DFT results

Rh5Ni (space group P-3m1, No. 164); optPBE-vdW; formation energy 0.02 eV atom⁻¹
FePt2Ni (space group Pmmm, No. 47); PBEsol; formation energy -0.18 eV atom⁻¹
CaS2O7 (space group P-1, No. 2); SevenNet-l3i5 (machine-learned potential); formation energy -1.80 eV atom⁻¹
Ba2CaTaO6 (space group C2/m); WC (remark: doubtful: it includes the strain energy of another functional's geometry); formation energy -3.11 eV atom⁻¹
Ba4AsS3 (space group Pm-3m, No. 221); r2SCAN; formation energy -2.03 eV atom⁻¹
NbAlRu (space group Pmma, No. 51); SCAN+rVV10; formation energy -0.37 eV atom⁻¹
ordered HgSn0.5Si0.5P2 (space group I-4, No. 82); r2SCAN; formation energy -0.05 eV atom⁻¹
TlGaCl6 (space group C2, No. 5); PET-MAD-S 1.6+D3(BJ) (machine-learned potential); formation energy -1.15 eV atom⁻¹
Ga2TeS (space group P-3m1), P-3m1 order with 17% unlike pairs; rev-vdW-DF2; formation energy -0.46 eV atom⁻¹
NaBiW2Se8 (space group C2/m, No. 12); PBEsol; formation energy -0.25 eV atom⁻¹
SrVB4 (space group P6/mmm, No. 191); RPA@r2SCAN; formation energy -0.32 eV atom⁻¹
La5Sc3Sb8 (space group R-3m, No. 166); PBEsol; formation energy -1.11 eV atom⁻¹
Ti4AlGeC2 (space group P-6m2); HSE06; formation energy -0.90 eV atom⁻¹
CdSiF6 (space group R-3, No. 148); PET-MAD-S 1.6 (machine-learned potential); formation energy -3.10 eV atom⁻¹
Ba2SrCaP2O (space group Cmme, No. 67); LDA (remark: doubtful: it includes the strain energy of another functional's geometry); formation energy -1.75 eV atom⁻¹
WZnSi2 (space group I-4m2); LDA; formation energy 0.20 eV atom⁻¹
C2H6O6 (space group P21/c, No. 14); rVV10; formation energy -1.09 eV atom⁻¹ [measured: formation enthalpy = -1426 kJ/mol (298 K, combustion calorimetry)]
Rh3Li2 (space group R-3m); MACE-MPA-0 (machine-learned potential); formation energy -0.01 eV atom⁻¹
Co2PdPtNi5 (space group P-1), P-1 order with 0% unlike pairs; PBEsol (remark: doubtful: it relaxed to a cell whose proportions differ from the given one's by over 8%); formation energy 0.00 eV atom⁻¹
Pd4AgAu2 (space group C2, No. 5), C2 ordering; LDA (remark: doubtful: it includes the strain energy of another functional's geometry); formation energy -0.03 eV atom⁻¹
HfPtO4 (space group I41md, No. 109); MS-PBEl (remark: doubtful: it includes the strain energy of another functional's geometry); formation energy -1.88 eV atom⁻¹
Ag2InSbSe4 (space group Ama2); r2SCAN; formation energy -0.30 eV atom⁻¹
RuBi2 (space group C2/m, No. 12); HSE06; formation energy 0.07 eV atom⁻¹
CsMnFeO6 (space group P-31m, No. 162); PBEsol (remark: not the ground state; doubtful); formation energy -1.33 eV atom⁻¹
Mn2Co3Si (space group P-3m1); MACE-MPA-0 (machine-learned potential); formation energy -0.31 eV atom⁻¹
BaAgGa2 (space group Cmcm, No. 63); PBEsol; formation energy -0.36 eV atom⁻¹
Pt3AuAs8 (space group R-3, No. 148); BEEF-vdW (remark: doubtful: it includes the strain energy of another functional's geometry); formation energy -0.28 eV atom⁻¹
V3FeCo4 (space group I4/mmm, No. 139); PBEsol; formation energy -0.17 eV atom⁻¹
Zn2PN3 (space group Cmc21); rSCAN (remark: doubtful: it includes the strain energy of another functional's geometry); formation energy -0.60 eV atom⁻¹
Ca3SiN3 (space group R-3, No. 148); PBEsol+D3(BJ) (remark: doubtful: it includes the strain energy of another functional's geometry); formation energy -1.53 eV atom⁻¹
V3Pt5 (space group P4/mmm, No. 123); HSE06; formation energy -0.64 eV atom⁻¹
AlAsSiS (space group P3m1); r2SCAN+D3(BJ); formation energy -0.58 eV atom⁻¹